Simulation summary

[BLYP] aluminum nitride in F4̄3m, cubic: a-axis length = 4.425 Å [lab value: a = 4.37 Å (zincblende)]
[r2SCAN+D3] phenakite-type FLiBe: volume per atom = 11 A^3/atom [lab value: volume 10.82 Å³/atom (diffraction)]
[revPBE] KEuPSe₄ in P2₁/m, monoclinic: a-axis length = 7.087 Å, lattice parameter b = 7.120 Å, c-axis lattice parameter = 9.548 Å, unit-cell angle β = 107.30 deg [lab value: a = 6.847, b = 6.952, c = 9.044 Å (crystal structure refinement, on the paper's own axes)]
[RPBE] defect chalcopyrite zinc gallium selenide: volume per atom = 26 A^3/atom
[r2SCAN+rVV10] Pb₇Bi₄Se₁₃ in C2/m, monoclinic: calculated band gap Eg = 0.8 eV [lab value: band gap 0.29 eV (monoclinic)]
[GGA-PBE] manganese bismuth telluride in R3̄m, rhombohedral: a-axis length = 4.346 Å, c-axis lattice parameter = 42.772 Å [lab value: a = 4.328, c = 40.912 Å (single crystal, single-crystal X-ray diffraction)]
[HSE] perovskite potassium cobalt fluoride: enthalpy of formation = -2.7 eV atom⁻¹
[RPBE] NaCl-type ytterbium monoselenide: elastic stiffness c33 = 109 GPa, elastic stiffness c44 = 27.1 GPa, elastic stiffness c66 = 27.1 GPa
[rev-vdW-DF2] calcite (calcium carbonate): B0 = 80 GPa [lab value: bulk modulus 70.2 GPa (calcite, isotropic average, wave velocity)]
[PBE0] orthorhombic beryllium silicon nitride in Pna2₁, orthorhombic: volume per atom = 8 A^3/atom [lab value: volume 8.36 Å³/atom (diffraction)]
[revTPSS] Sr2CaWO6 in P21/c: a-axis length = 5.765 Å, lattice parameter b = 5.891 Å, c-axis lattice parameter = 10.046 Å, unit-cell angle β = 125.24 deg [lab value: a = 5.77, b = 5.854 Å (powder X-ray diffraction, on the paper's own axes)]
[GGA-PBE] Lu5In3 in P63/mcm: volume per atom = 27 A^3/atom
[PBE0] rhombohedral antimony telluride, geometry: r2SCAN-rVV10: calculated minimum direct band gap = 0.91 eV
[r2SCAN0] zinc blende mercury selenide in F4̄3m, cubic: G (polycrystalline average) = 16.1 GPa, tensile modulus (isotropic) = 44.1 GPa, ν_iso = 0.367, elastic stiffness c11 = 66.9 GPa, elastic stiffness c12 = 49.5 GPa, elastic stiffness c13 = 49.5 GPa [lab value: shear modulus 14.8 GPa (isotropic average of measured elastic constants), Poisson's ratio 0.361 (isotropic average of measured elastic constants), C11 59.5 GPa (single crystal, 298 K), C12 43.07 GPa (300 K, 10 MHz ultrasonic pulse-echo)]
[HSE06+D3] K₂AgIn₃Se₆ in C2/c, monoclinic: a-axis length = 11.524 Å, lattice parameter b = 11.522 Å, c-axis lattice parameter = 21.058 Å, unit-cell angle β = 98.09 deg
[HSE06+D3] TmPt2 in Fd-3m (remark: 4f moments left out): net spin moment = 0.0 μB per atom
[DFT-LDA] iodine monochloride in P2₁/c, monoclinic: volume per atom = 30 A^3/atom [lab value: volume 35.72 Å³/atom (diffraction)]
[G0W0 from PBE] hexaindium heptasulfide in P2₁/m, monoclinic, structure from r2SCAN relaxation: calculated band gap Eg = 0.9 eV [lab value: band gap 0.64 eV (single crystal, electrical conductivity and Hall coefficient against temperature)]
[G0W0 from r2SCAN] carbon in Fd3̄m, cubic, structure from r2SCAN relaxation: calculated band gap Eg = 5.8 eV [lab value: band gap 5.48 eV (diamond, 0 K)]
[G0W0 from r2SCAN, plus r2SCAN's shift by spin-orbit coupling] BaAl4Se7 in Pc, on the r2SCAN+rVV10 structure: calculated minimum direct band gap = 4.11 eV
[HSE06+D3] kesterite-type CZTS: a-axis length = 5.373 Å, c-axis lattice parameter = 10.734 Å [lab value: a = 5.427, c = 10.854 Å (kesterite)]
[HSE] wolframite indium tantalate: volume per atom = 12 A^3/atom [lab value: volume 11.98 Å³/atom (diffraction)]
[AM05] NaTl-type LiIn: elastic stiffness c33 = 41.3 GPa, elastic stiffness c44 = 31.3 GPa, elastic stiffness c66 = 31.3 GPa [lab value: C44 26.36 GPa (single crystal, 293 K, ultrasonic)]
[r2SCAN+D4] C15 ScNi₂: enthalpy of formation = -0.5 eV atom⁻¹ [lab value: formation enthalpy -0.446 eV per atom (give or take 0.024, by direct synthesis calorimetry)]
[CAM-B3LYP] Ba3Zr2S7 in P42/mnm, on the r2SCAN+rVV10 structure: calculated band gap Eg = 4.3 eV [lab value: band gap 1.28 eV (single crystal, 295 K, photoluminescence peak)]
[vdW-DF-cx] chalcopyrite copper indium diselenide in I4̄2d, tetragonal: volume per atom = 24 A^3/atom [lab value: volume 24.26 Å³/atom (diffraction)]
[DFT-LDA] LiMnPO4 in Pnma: enthalpy of formation = -2.3 eV atom⁻¹
[rVV10] Mn₃Ta₂O₈ in I4₁/a, tetragonal: volume per atom = 12 A^3/atom [lab value: volume 11.81 Å³/atom (100 K, diffraction)]
[GGA-PBE] orthorhombic silver sulfate in Fddd, orthorhombic: calculated band gap Eg = 1.2 eV [lab value: band gap 3.86 eV (orthorhombic, powder, 300 K, UV-vis-NIR diffuse reflectance)]
[revTPSS] KZn₄(BO₃)₃ in P2/c, monoclinic: volume per atom = 13 A^3/atom [lab value: volume 12.70 Å³/atom (diffraction)]
[optB88-vdW] sphene (calcium titanium silicate) in C2/c, monoclinic: G (polycrystalline average) = 69.1 GPa, tensile modulus (isotropic) = 176 GPa, ν_iso = 0.274, elastic stiffness c11 = 200 GPa, elastic stiffness c12 = 77.1 GPa, elastic stiffness c13 = 62.7 GPa
[DFT-LDA] Pb₂Nb₂O₃(SeO₃)₄ in C2/c, monoclinic: volume per atom = 15 A^3/atom [lab value: volume 15.45 Å³/atom (293 K, diffraction)]